[r2SCAN meta-GGA] Cu2Al3 [P-3m1, trigonal], +3.6% shear strain between [11-20] and [0001] (remark: without LO-TO splitting): highest optical phonon frequency at Γ = 361 cm⁻¹
[HSE12s] Co2AlSi2 [P-3m1], +1.5% biaxial strain in the (10-10) plane, other dimensions held (remark: without LO-TO splitting): highest optical phonon frequency at Γ = 410 cm⁻¹
[r2SCAN meta-GGA] TiSi [P4/mmm], on the lattice of TiAl (remark: without LO-TO splitting): highest optical phonon frequency at Γ = 275 cm⁻¹
[r2SCAN meta-GGA] SrCO3 [R3m, rhombohedral], +2% uniaxial strain along [1-100] (remark: without LO-TO splitting): highest optical phonon frequency at Γ = 1440 cm⁻¹; vs experiment: unstrained SrCO3 (Pnma): highest zone-centre phonon = 1546 cm⁻¹ (298 K, Raman spectroscopy)
[HSE06 hybrid DFT] Ag2InGaF6 [C2/m, monoclinic], on the lattice of Ag2AuGaF6 (remark: without LO-TO splitting): highest optical phonon frequency at Γ = 534 cm⁻¹
[DFT-LDA] MgAu3B [Pm-3m] (remark: without LO-TO splitting): highest optical phonon frequency at Γ = 496 cm⁻¹
[MACE-MPA-0 (machine-learned potential)] GeSi10C [P3m1], -1% biaxial strain in the (0001) plane (remark: without LO-TO splitting): highest optical phonon frequency at Γ = 642 cm⁻¹
[HSE06 hybrid DFT] Cs2TiSe3 [Cmcm, orthorhombic], +1% biaxial strain in the (010) plane (remark: without LO-TO splitting): highest optical phonon frequency at Γ = 361 cm⁻¹
[PBEsol+D3(BJ)] BCl3 [P63/m], at 4 GPa (remark: without LO-TO splitting): highest optical phonon frequency at Γ = 939 cm⁻¹
[r2SCAN+D3(BJ)-ATM] NaB2NbO6 [R-3, rhombohedral] (remark: without LO-TO splitting): highest optical phonon frequency at Γ = 1226 cm⁻¹
[r2SCAN meta-GGA] ZnSnSeO6 [P312, trigonal], on the lattice of CdSnSeO6 (remark: without LO-TO splitting): highest optical phonon frequency at Γ = 631 cm⁻¹
[DFT (PBEsol)] TiNiAg [I4mm] (remark: without LO-TO splitting): highest optical phonon frequency at Γ = 268 cm⁻¹
[r2SCAN meta-GGA] ThCr2Si2-type BaRh2As2 (remark: without LO-TO splitting): highest optical phonon frequency at Γ = 245 cm⁻¹
[r2SCAN meta-GGA] ZnAl2O4 spinel [Fd-3m, cubic] (remark: without LO-TO splitting): highest optical phonon frequency at Γ = 781 cm⁻¹; vs experiment: highest zone-centre phonon = 758 cm⁻¹ (single crystal, Raman)
[DFT (PBEsol)] Cs2AuAs [Cmcm, orthorhombic] (remark: without LO-TO splitting): highest optical phonon frequency at Γ = 206 cm⁻¹
[DFT (PBEsol)] Sr2AuO2Br [R-3m, rhombohedral], on the lattice of Ba2AuO2Br (remark: without LO-TO splitting): highest optical phonon frequency at Γ = 569 cm⁻¹
[HISS] TiAgAl6 [P4/mmm, tetragonal] (remark: without LO-TO splitting): highest optical phonon frequency at Γ = 323 cm⁻¹
[DFT-LDA] SrAg2PbS4 [I-42m, tetragonal] (remark: without LO-TO splitting): highest optical phonon frequency at Γ = 339 cm⁻¹
[MACE-MPA-0 (machine-learned potential)] Nb4VN5 [Amm2] (remark: without LO-TO splitting): highest optical phonon frequency at Γ = 565 cm⁻¹
[HSE06 hybrid DFT] TiPdZnIn [F-43m, cubic] (remark: without LO-TO splitting): highest optical phonon frequency at Γ = 202 cm⁻¹
[MACE-MPA-0 (machine-learned potential)] PdNiAgIn2 [P3m1] (remark: without LO-TO splitting): highest optical phonon frequency at Γ = 188 cm⁻¹
[HSE06 hybrid DFT] trirutile-type MgTa2O6 (remark: without LO-TO splitting): highest optical phonon frequency at Γ = 904 cm⁻¹
[HSE06+D3(BJ)] SnPtS3Se [Cm, monoclinic], +3% uniaxial strain along [001] (remark: without LO-TO splitting): highest optical phonon frequency at Γ = 343 cm⁻¹
[r2SCAN meta-GGA] HfTi3P2 [I4mm, tetragonal] (remark: without LO-TO splitting): highest optical phonon frequency at Γ = 403 cm⁻¹